formula  space group  theory  remark  mean atomic volume [Å³/atom]  expt.
rubidium zirconium bromide Rb<sub>2</sub>ZrBr<sub>6</sub>  No. 225  DFT-PBEsol  -  33.2  -
potassium iron silver fluoride KFeAgF<sub>6</sub>  No. 5  DFT-HSE06  -  17.2  -
Cs<sub>3</sub>Rb<sub>2</sub>CuBiSb  No. 160  BLYP  -  47.7  -
Ti2WSi2  P4/mbm  AM05  -  14.3  -
silver thiophosphate (Ag<sub>3</sub>PS<sub>4</sub>)  No. 31  DFT-HSE06  -  21.9  volume 21.32 Å³/atom (diffraction)
intermetallic Pt<sub>5</sub>Al  No. 189  DFT-r2SCAN  -  15.0  -
CuAu-ordered GaAs<sub>0.5</sub>Sb<sub>0.5</sub>  No. 115  DFT-r2SCAN  -  25.7  -
intermetallic IrFe<sub>6</sub>Ru<sub>2</sub>  No. 71  DFT-PBEsol  doubtful  11.6  -